Calculated properties

SCAN gives ordered Hf0.5Zr0.5O2 (R-3m, no. 166) (at p = 3 GPa) a hole mass (harmonic mean over directions) of 0.705 m_e.
PBEsol predicts that ZnCdGaAl3O8 (R3m, no. 160) (under biaxial strain of +0.75% in the (0001) plane) has a volume of 10.3 Å³/atom.
PBEsol gives Ge3CO8 (C2, no. 5) a lowest optical phonon at the zone centre (negative if imaginary) of 97.77 cm⁻¹.
r2SCAN predicts that Hf2ZrTiO8 (P1, no. 1) has a computed band gap of 3.33 eV.
PET-OMAD-S+D3(BJ) (machine-learned potential) gives GaBNAs (P-6m2) (+2% uniaxial strain along [11-20]) a volume of 15.5 Å³/atom.
SevenNet-0 (machine-learned potential) gives monoclinic WO3 (P21/c, no. 14) (uniaxial [001] strain of -1.6%) (remark: doubtful) a volume of 14.3 Å³/atom. When unstrained WO3 (P21/c) is measured, the volume is 13.24 Å³/atom (diffraction).
PBEsol gives Zr4AlGe (P-6m2, no. 187) a density of states within about 0.2 eV of the Fermi level of 0.747 states/eV per atom.
CHGNet 0.3.0 (machine-learned potential) predicts that Be2RuPt (P4/mmm, no. 123) (at p = 8 GPa) (remark: without LO-TO splitting) has a top optical phonon of 409 cm-1.
PBE predicts that alpha-Zr (under biaxial strain of +1.5% in the (10-10) plane) has a density of states within about 0.2 eV of the Fermi level of 1.065 states/eV per atom and a mean in-plane stress, positive in tension of 2.379 GPa.
PBE predicts that V3Cr3Ga2 (Pmm2, no. 25) has a density of states within about 0.2 eV of the Fermi level of 1.042 states/eV per atom.
LDA predicts that BiSbSTe2 (R3m) has an elastic constant C13 of 42.37 GPa, an elastic constant C33 of 75.98 GPa, an elastic constant C44 of 50.89 GPa and a Poisson's ratio (Hill average) of 0.266.
LDA (VWN) gives FeAl2 (Pmmm) a net moment of 0.00 μB/atom.